Task: estimate the HSE06 result for P substituting for N (next to 3 Al and 3 Sc) in Sc2In2Al3N7 (R-3m) (4.76% P).
Answer: calculated widest DOS gap near the Fermi level EF 2.007 eV and calculated energy gap between occupied and unoccupied states 2.007 eV

Task: estimate the DD-r2SCANH result for Bi substituting for P in K2AuP (Cmcm) (1 in 8).
Answer: calculated widest DOS gap near the Fermi level EF 1.843 eV and calculated energy gap between occupied and unoccupied states 1.843 eV

Q: What does r2SCAN give for Bi substituting for S (site 1 of 3) in Y3CuSnS7 (P6_3) (1 in 14)?
A: The calculated widest DOS gap near the Fermi level EF is 0.771 eV and the calculated energy gap between occupied and unoccupied states is 0.000 eV.

Task: estimate the PBEsol+D3(BJ) result for RbKPb2I6 (R3).
Answer: calculated widest DOS gap near the Fermi level EF 1.906 eV and calculated energy gap between occupied and unoccupied states 1.906 eV

Q: What does PBEsol give for a neutral vacant Cs site in CsGdS2 (R-3m) (28-atom cell)?
A: The calculated widest DOS gap near the Fermi level EF is 1.773 eV and the calculated energy gap between occupied and unoccupied states is 0.000 eV.

Q: What does DD-RSH-CAM give for a neutral Sb-on-In antisite defect (site 3 of 3) in In3Al2AsSb4 (Imm2) (30-atom cell) (remark: doubtful)?
A: The calculated widest DOS gap near the Fermi level EF is 0.222 eV.

Q: What does HISS give for Si substituting for Fe in rhombohedral BiFeO3 (R3c) (1 in 6) (remark: doubtful)?
A: The calculated widest DOS gap near the Fermi level EF is 2.489 eV.

Task: estimate the DD-r2SCANH result for MgHg2STe2 (Cm).
Answer: calculated widest DOS gap near the Fermi level EF 0.927 eV and calculated energy gap between occupied and unoccupied states 0.927 eV

Q: What does HSE06 give for a neutral O vacancy (3-fold site) in BiFeAl2O6 (R3) (40-atom cell) (remark: not the ground state; doubtful: a label or description may not fit the structure that was computed)?
A: The calculated widest DOS gap near the Fermi level EF is 1.125 eV, the calculated energy gap between occupied and unoccupied states is 0.446 eV, the net spin magnetisation per cell is 18 μB and the highest spin magnetic moment among all atomic sites is 4.155 μB.

Q: What does HSE06 give for Ge substituting for Sb in Ga2AlPSb2 (Cm) (1 in 10)?
A: The calculated widest DOS gap near the Fermi level EF is 1.114 eV and the calculated energy gap between occupied and unoccupied states is 0.000 eV.

In the lab, SnSe (Pnma) shows a band gap of 0.9 eV (approximate).
Task: estimate the LDA result for orthorhombic SnSe (Pnma).
Answer: calculated widest DOS gap near the Fermi level EF 0.527 eV and calculated energy gap between occupied and unoccupied states 0.527 eV

Q: What does HSE06 give for a neutral Zn vacancy in Cd3ZnSeTe3 (Pm) (32-atom cell)?
A: The calculated widest DOS gap near the Fermi level EF is 1.521 eV and the calculated energy gap between occupied and unoccupied states is 0.000 eV.

Q: What does PBEsol0 give for a neutral vacant H site (site 2 of 2) in K3H2GeNO3 (P-1) (40-atom cell)?
A: The calculated widest DOS gap near the Fermi level EF is 3.441 eV, the calculated energy gap between occupied and unoccupied states is 3.441 eV, the net spin magnetisation per cell is 1 μB and the highest spin magnetic moment among all atomic sites is 0.293 μB.

When Sn3O4 (P21/c) is measured, the band gap is 2.46 eV (powder, nanostructure, UV-vis diffuse reflectance).
Q: What does HSE12s give for Pd substituting for Sn (6-fold site) in Sn3O4 (P2_1/c) (1 in 12)?
A: The calculated widest DOS gap near the Fermi level EF is 1.475 eV and the calculated energy gap between occupied and unoccupied states is 1.475 eV.

Task: estimate the optB88-vdW result for S substituting for O in Rb3WO3F3 (R3) (1 in 9).
Answer: calculated widest DOS gap near the Fermi level EF 2.933 eV and calculated energy gap between occupied and unoccupied states 2.933 eV

Task: estimate the r2SCAN result for Cd substituting for Ag (site 2 of 2) in PtAgO2 (P2/m) (1 in 6).
Answer: calculated widest DOS gap near the Fermi level EF 0.640 eV and calculated energy gap between occupied and unoccupied states 0.000 eV

Task: estimate the r2SCAN+rVV10 result for a neutral Si vacancy in HfGeSi2O8 (Immm) (48-atom cell) (remark: doubtful: the moment doesn't fit the electron count, so bands are partly filled on this k-mesh).
Answer: calculated widest DOS gap near the Fermi level EF 2.860 eV and calculated energy gap between occupied and unoccupied states 0.000 eV

Task: estimate the r2SCAN result for a neutral I vacancy (site 1 of 2) in Y7CoI12 (R-3) (40-atom cell).
Answer: calculated widest DOS gap near the Fermi level EF 0.221 eV and calculated energy gap between occupied and unoccupied states 0.221 eV

Q: What does r2SCAN+D3(BJ)-ATM give for InAl7N8 (Cm)?
A: The calculated widest DOS gap near the Fermi level EF is 3.824 eV and the calculated energy gap between occupied and unoccupied states is 3.824 eV.

Q: What does r2SCAN+D3(BJ)-ATM give for CdZn5SeTe5 (P3m1)?
A: The calculated widest DOS gap near the Fermi level EF is 1.501 eV and the calculated energy gap between occupied and unoccupied states is 1.501 eV.

Task: estimate the PBEsol result for Ge substituting for As (site 1 of 2) in Al7P5As2 (R3m) (1 in 8) (remark: doubtful: the moment doesn't fit the electron count, so bands are partly filled on this k-mesh).
Answer: calculated widest DOS gap near the Fermi level EF 0.507 eV and calculated energy gap between occupied and unoccupied states 0.000 eV

Task: estimate the HSE06 result for Sc5In3N8 (Pmmm).
Answer: calculated widest DOS gap near the Fermi level EF 1.861 eV and calculated energy gap between occupied and unoccupied states 1.861 eV

Task: estimate the r2SCAN result for a neutral Os-on-Sb antisite in NbOsSb (F-43m) (24-atom cell).
Answer: calculated widest DOS gap near the Fermi level EF 0.268 eV and calculated energy gap between occupied and unoccupied states 0.000 eV

Q: What does HSE06 give for a neutral vacant Mg site in CsRbMgSn (Amm2) (32-atom cell)?
A: The calculated widest DOS gap near the Fermi level EF is 0.350 eV, the calculated energy gap between occupied and unoccupied states is 0.350 eV, the net spin magnetisation per cell is 2 μB and the highest spin magnetic moment among all atomic sites is 0.307 μB.

Q: What does HSE06+D3(BJ) give for AlAsSe3 (C2/m)?
A: The calculated widest DOS gap near the Fermi level EF is 1.515 eV and the calculated energy gap between occupied and unoccupied states is 1.515 eV.

Task: estimate the r2SCAN+rVV10+SOC result for Zn2GeSiN4 (Pm).
Answer: calculated widest DOS gap near the Fermi level EF 1.140 eV and calculated energy gap between occupied and unoccupied states 1.140 eV

Task: estimate the HISS result for Mn substituting for Sn in SnSb2Te4 (R-3m) (1 in 4).
Answer: calculated widest DOS gap near the Fermi level EF 0.785 eV, calculated energy gap between occupied and unoccupied states 0.785 eV, net spin magnetisation per cell 5 μB and highest spin magnetic moment among all atomic sites 4.703 μB

Q: What does r2SCAN give for Cl substituting for S in CuHfNS (R-3m) (1 in 8)?
A: The calculated widest DOS gap near the Fermi level EF is 0.863 eV and the calculated energy gap between occupied and unoccupied states is 0.000 eV.

Task: estimate the r2SCAN result for SrPdF6 (R-3).
Answer: calculated widest DOS gap near the Fermi level EF 2.693 eV and calculated energy gap between occupied and unoccupied states 2.693 eV

Q: What does r2SCAN give for a neutral Ga-on-B antisite defect (site 2 of 3) in Ga3AlB4N8 (Cm) (32-atom cell)?
A: The calculated widest DOS gap near the Fermi level EF is 2.555 eV and the calculated energy gap between occupied and unoccupied states is 2.555 eV.

Task: estimate the PBEsol result for a neutral vacant Cd site (site 4 of 6) in MgCd3S3Te (Cm) (32-atom cell).
Answer: calculated widest DOS gap near the Fermi level EF 0.997 eV and calculated energy gap between occupied and unoccupied states 0.997 eV

Q: What does HSE12 give for Te substituting for Ti in Mg2TiO4 (P4_122) (1 in 4)?
A: The calculated widest DOS gap near the Fermi level EF is 3.277 eV and the calculated energy gap between occupied and unoccupied states is 3.277 eV.